{"formula": "δ-AlO2H", "sg": "No. 31", "xc": "r2SCAN meta-GGA", "remark": "without LO-TO splitting", "highest zone-center phonon [cm⁻¹]": 2713, "experiment": "AlO2H (boehmite, orthorhombic, Cmc21): highest zone-centre phonon = 3290 cm⁻¹ (powder, 300 K, FTIR)"}
{"formula": "AlScO3", "sg": "No. 161", "xc": "r2SCAN meta-GGA", "remark": "without LO-TO splitting", "highest zone-center phonon [cm⁻¹]": 719}
{"formula": "MgBrCl", "sg": "No. 164", "xc": "r²SCAN+rVV10", "remark": "without LO-TO splitting", "highest zone-center phonon [cm⁻¹]": 369}
{"formula": "Sc2Ba3O5I2", "sg": "No. 139", "xc": "r2SCAN meta-GGA", "remark": "without LO-TO splitting", "highest zone-center phonon [cm⁻¹]": 748}
{"formula": "Sr3Be4N4Te", "sg": "I4/mcm", "xc": "r2SCAN meta-GGA", "remark": "without LO-TO splitting", "highest zone-center phonon [cm⁻¹]": 1030}
{"formula": "WRb3O4F", "sg": "No. 140", "xc": "r2SCAN meta-GGA", "remark": "without LO-TO splitting", "highest zone-center phonon [cm⁻¹]": 945}